Computed values

| Compound | Symmetry | System | Functional | Remark | Result | lab value |
|---|---|---|---|---|---|---|
| K3Nb3V2O14 | P-3m1 | - | DFT (r2SCAN) | - | mass density 3.54 g/cm³; E_compound − E_competing phases 63 meV/atom; cohesive energy E_c 5.88 eV atom⁻¹ | - |
| Hf2OsRhP2 | P21/m | - | DFT (r2SCAN) | - | formation energy from the elements -1.13 eV atom⁻¹ | - |
| I | Pnma | - | r2SCAN+rVV10 | - | V/N 41.2 Å³/atom | I (Cmce): volume = 42.63 Å³/atom (diffraction) |
| DyMn4O8 | Cm | - | DFT (r2SCAN) | 4f levels left out | calculated direct band gap 0.28 eV | - |
| Cs2LuRe(CN)6 | Fm-3m | spin-paired calculation | DFT (r2SCAN) | - | calculated direct band gap 2.92 eV | - |
| CsPbLaF6 | Cmcm | - | DFT (PBE) | - | mass density 5.53 g/cm³; cohesive energy E_c 4.88 eV atom⁻¹ | - |
| Rh4AgZn5 | P4/m | - | DFT (r2SCAN) | - | mass density 10.29 g/cm³; E_compound − E_competing phases -4 meV/atom; cohesive energy E_c 3.61 eV atom⁻¹; D(E_F) 0.37 per eV per atom | - |
| Ba2CeTa2N6 | I4/mmm | - | hybrid DFT (HSE06) | - | calculated direct band gap 1.96 eV | - |
| KZnAlAs2 | P3m1 | - | r2SCAN+rVV10 | - | formation energy from the elements -0.61 eV atom⁻¹ | - |
| Hf2Ti3S2 | C2/m | double counting: fixed, kelvin: 600 | PBEsol+DMFT at 600 K with a fixed double counting, paramagnetic | - | band gap of the paramagnetic state from DMFT 0.0 eV; ratio of the DMFT effective mass to the band mass 1.2; γ per formula unit (DMFT) 20.4 mJ/(mol K²); largest persistent on-site moment along one axis in the paramagnetic DMFT solution 0.2 μB; largest DMFT instantaneous local moment m_inst along the spin quantisation axis 1.64 μB | - |
| RuVF8 | P-1 | - | r2SCAN+U | - | calculated band-gap energy 1.28 eV | - |
| V3WMn8Al2Si2 | P4/mmm | - | DFT (PBEsol) | - | rigidity modulus 131 GPa; modulus of elasticity in tension 335 GPa | - |